We ran r²SCAN on Sc₆InN₇ in R3̄m and found that its calculated band-gap energy is 0.6 eV.
We ran PBEsol on LiInO2 in I41/amd and found that its lowest optical phonon frequency at Γ (imaginary shown as negative) is 126.7 cm^-1, its average ε_∞ is 4.411, its n_∞ (orientational average) is 2.100 and its signed birefringence (n_ε − n_ω) is -0.011.
When Ni₃Bi₄ in C2/m ((001) plane strained biaxially by +3%) is calculated with PBE (remark: doubtful), the longest Bi bond length in the first coordination shell is 2.907 Å.
When ordered MoSSe₀.₅Te₀.₅ in P3m1 ((0001) plane strained biaxially by -2%) is calculated with rev-vdW-DF2, the E_strained − E_unstrained is 11.82 meV atom⁻¹ and the mean in-plane normal stress in the tension-positive convention is -4.740 GPa.
When CsPbBr₂Cl in P4/mmm (+2% (110) biaxial strain, out-of-plane dimension fixed) is calculated with HSE06, the calculated band-gap energy is 2.1 eV. In experiments on unstrained CsPbBr2Cl (phase not stated), the band gap is 2.57 eV (polycrystal).
When Nb₄VN₅ in I4/m is calculated with PBEsol, the calculated band-gap energy is 0.0 eV.
When Pb3SnTe4 in P4/mmm is calculated with GFN1-xTB (tight binding), the c44 is 16.76 GPa, the VRH Poisson's ratio is 0.278, the polycrystalline longitudinal sound velocity is 4.339 km/s, the polycrystalline transverse sound velocity is 2.407 km/s and the Debye temperature derived from elastic moduli is 260.1 K.
When Ta₃Mo₃N₄ in P4mm is calculated with PBEsol, the ρ_calc is 12.94 g/cm3, the mean nearest-neighbour distance is 2.156 Å, the cell length a is 3.018 Å, the lattice parameter c is 12.49 Å and the d_avg (Mo site to first-shell neighbours) is 2.173 Å.
When PbRuO₂S in P4/mmm is calculated with PBEsol, the DOS within ~0.2 eV of E_F is 0.688 states/eV per atom.
We ran r²SCAN on marcasite-type ruthenium diarsenide in Pnnm (+1.5% uniaxial deformation along [010], cell otherwise fixed) (remark: without LO-TO splitting) and found that its ω_max(Γ) is 294 cm^-1.
When α-titanium monoxide is calculated with PBE, the cell length a is 9.333 Å, the lattice parameter b is 4.168 Å, the lattice parameter c is 5.847 Å, the ρ_calc is 4.885 g/cm3, the mean nearest-neighbour distance is 2.046 Å and the lattice parameter β (conventional cell) is 107.4 degrees. Experiment gives it a = 5.862, b = 4.143, c = 9.342 Å (monoclinic vacancy-ordered Ti5O5, A12/m1 setting, X-ray powder diffraction, on the paper's own axes) and a density of 4.93 g/cm³ (α, monoclinic, theoretical density).
When ordered Cd₀.₂₅Zn₀.₇₅Te in P4̄m2 is calculated with PBEsol, the cell volume per atom is 29 Å³ per atom.